Calculated properties

Compound; Space group; System; Theory; Remark; Result; expt.
tetragonal Y2GeMoO8; I-4; -; LC-ωPBE; -; Γ-point frequency of the computational cell's topmost phonon branch 959.6 cm^-1; -
orthorhombic NbNiSi; Imma; -; hybrid DFT (HSE06); -; ΔHf -0.70 eV atom⁻¹; -
trigonal SrBeSbH; P3m1; uniaxial [0001] strain of +3%; DFT (LDA); -; "strain energy 3.645 meV/atom; uniaxial normal stress (compression negative) 2.199 GPa"; -
kotulskite (PdTe); P6_3/mmc; uniaxial [0001] strain of -1.5%; r2SCAN+SOC; -; atomic volume 21.6 Å³ per atom; unstrained PdTe (P63/mmc): volume = 21.17 Å³/atom (diffraction)
monoclinic AlInGaBAs4; Pm; -; DFT (LDA); -; min. optical phonon freq. at Γ (imag. as negative) 53.52 cm^-1; -
rhombohedral Pb3Cd2SeTe4; R-3m; -; TM; doubtful: the gap is so narrow that the bands may be inverted; hole effective mass (harmonic mean over directions) 0.514 m0; -
monoclinic Mn6SSe2Te3; Pm; -; DFT (r2SCAN); not the ground state; "theoretical density 4.412 g/cm3; mean nearest-neighbour distance 2.572 Å; lattice parameter along the a axis 7.464 Å; lattice constant b 4.316 Å; c lattice constant 10.54 Å; β angle of the conventional unit cell 90.50 °"; -
tetragonal Co3CuAl2; P4mm; -; optB88-vdW; -; atomic volume 11.7 Å³ per atom; -